Computed values

[r2SCAN meta-GGA] NbNi5 in F-43m, at 6 GPa: DOS near EF (about ±0.2 eV) = 0.690 states/eV per atom
[r2SCAN meta-GGA] monoclinic VBiO4 in C2/c: volume = 12.7 Å³/atom [measured: volume 12.88 Å³/atom (295 K, diffraction)]
[PBEsol+D3] chalcopyrite CuBS2, +3% uniaxial strain along [001]: strain energy Es = 4.430 meV atom⁻¹, axial stress under uniaxial loading (tensile positive) = 3.529 GPa
[DFT (PBEsol)] In3Ga5P2As6 in R3m, +1.2% shear strain between [1-100] and [0001]: strain energy Es = 0.329 meV atom⁻¹, τ = 0.367 GPa
[WC] fluorite-type CrO2 in Fm-3m (remark: without LO-TO splitting): maximum zone-center phonon frequency (no LO-TO splitting) = 610 cm-1 [measured: CrO2 (P42/mnm): highest zone-centre phonon 682 cm⁻¹ (polarized Raman spectroscopy)]
[TASK] CoAu2CuSn2 in Immm (remark: not the ground state; doubtful: the run may have ended in a false, metastable or unconverged electronic or spin state): DOS near EF (about ±0.2 eV) = 0.550 states/eV per atom, spin polarisation in the vicinity of the Fermi level = -51.86 %, highest spin magnetic moment among all atomic sites = 1.669 μB
[r2SCAN meta-GGA] Co4HfZrGe4 in Cmmm: DOS near EF (about ±0.4 eV) = 0.602 states/eV per atom, highest phonon frequency at q = 0 for the cell used in the calculation = 345.3 cm-1, E_mix (ref. Co2ZrGe2 and Co2HfGe2, both I4/mmm) = 0.167 meV atom⁻¹
[vdW-DF3-opt2] La2Zn2AsP in C2/m (remark: doubtful: it includes the strain energy of another functional's geometry): formation energy from the elements = -0.88 eV atom⁻¹
[HSE06+D3] GaBr2I in P-1, at 6 GPa: computed energy band gap = 3.25 eV
[r2SCAN meta-GGA] stannite Cu2ZnGeTe4, +0.75% uniaxial strain along [100]: strain energy Es = 0.224 meV atom⁻¹, axial stress under uniaxial loading (tensile positive) = 0.346 GPa
[PET-OMat-S+D3(BJ) (machine-learned potential)] AlN in P6_3/mmc: orientation-averaged phonon thermal conductivity at room temperature = 52.27 W/m·K, κL (⊥ c, 300 K) = 39.76 W/m·K, c-axis phonon thermal conductivity κph at room temperature = 77.28 W/m·K, isotopically pure lattice thermal conductivity κ_pure at room temperature, averaged over x, y and z = 52.30 W/m·K [measured: AlN (P63mc): thermal conductivity 260 W/(m K) (substrate ceramic), thermal conductivity 260 W/(m K) (ceramic, >99.8% purity); AlN (hexagonal, P63mc): thermal conductivity 285 W/(m K)]
[AM05+SOC] Sc3Ag2 in P-3m1: DOS near EF (about ±0.2 eV) = 1.332 states/eV per atom
[PET-MAD-S 1.6 (machine-learned potential)] Cd4SSeTe2 in R3m, +0.5% biaxial strain in the (0001) plane: lowest q = 0 optical phonon frequency ν_opt (minus sign if imaginary) = 23.10 cm-1
[MVS] Ti2MoNi in Fm-3m: DOS near EF (about ±0.2 eV) = 0.501 states/eV per atom, mean Fermi velocity ⟨vF⟩ = 3.606 10⁵ m/s
[revTPSS] TiTa3Nb2C6 in P3m1: formation energy from the elements = -0.74 eV atom⁻¹
[r2SCAN meta-GGA] NbCo2Ga in I4/mmm: volume = 13.0 Å³/atom [measured: NbCo2Ga (Fm-3m): volume 13.17 Å³/atom (diffraction)]
[PET-OMat-S (machine-learned potential)] YSc5N4 in C2/m: K0 = 112 GPa
[HSE12s] Si2S3O in C2, +3% biaxial strain in the (010) plane, other dimensions held (remark: without LO-TO splitting): maximum zone-center phonon frequency (no LO-TO splitting) = 989 cm-1
[DFT-LDA] Ge4Te3Se in R3m: c44 = 49.38 GPa, highest phonon frequency at q = 0 for the cell used in the calculation = 151.5 cm-1, E_mix (ref. GeTe and GeSe, both R3m) = 16.99 meV atom⁻¹, ν_VRH = 0.209, vL (polycrystal) = 3.888 km/s, vt (polycrystal) = 2.357 km/s
[r2SCAN meta-GGA] Al3N2P in P3m1, +1.5% shear strain between [0001] and [11-20]: DOS near EF (about ±0.4 eV) = 0.035 states/eV per atom, strain energy Es = 0.645 meV atom⁻¹, τ = 1.040 GPa
[DFT (PBEsol)] HgMg3S2Te2 in Cm: average distance from the Mg site to the atoms in its nearest-neighbour shell = 2.559 Å
[r2SCAN meta-GGA] ZrTe in P-6m2: lowest q = 0 optical phonon frequency ν_opt (minus sign if imaginary) = 197.6 cm-1
[optB88-vdW] Ga2TeSe in P4mm: volume = 25.3 Å³/atom
[DFT (PBEsol)] BeTe in F-43m, -1.5% uniaxial strain along [110]: strain energy Es = 1.808 meV atom⁻¹, axial stress under uniaxial loading (tensile positive) = -1.630 GPa
[DFT (PBEsol)] GaAl3N4 in Amm2, -0.5% biaxial strain in the (001) plane: volume = 10.7 Å³/atom
[MACE-MPA-0 (machine-learned potential)] IrRhZnGa in F-43m, -3% biaxial strain in the (110) plane: volume = 13.4 Å³/atom
[DFT (PBEsol)] Ta2CrMnCo2 in C2/m: E_mix (ref. Ta2CrMn3 and Ta2CrCo3, both R-3m) = -5.390 meV atom⁻¹, ν_VRH = 0.299, vL (polycrystal) = 5.731 km/s, vt (polycrystal) = 3.069 km/s, Debye temperature from elastic wave velocities = 438.4 K
[r2SCAN meta-GGA] A15 W3Si: formation energy from the elements = -0.06 eV atom⁻¹
[r2SCAN meta-GGA] hexagonal delafossite ScCuO2, -1% uniaxial strain along [1-100]: strain energy Es = 0.743 meV atom⁻¹, axial stress under uniaxial loading (tensile positive) = -1.875 GPa
[HSE06 hybrid DFT] AgAlS2 in P3m1: lattice constant a = 3.519 Å, lattice parameter c = 6.858 Å, density ρ = 4.492 g/cc, mean nearest-neighbor separation = 2.413 Å, average distance d_avg from Al to the 6 nearest atoms = 2.419 Å [measured: a = 3.5, c = 6.84 Å (diffraction); AgAlS2 (chalcopyrite, I-42d): density 3.94 g/cm³]
[DFT (PBEsol)] Ta2VC3 in P-3m1: volume = 10.3 Å³/atom
[DFT (PBEsol)] NaIrS2 in P-3m1: CBM effective mass = 0.37 m_0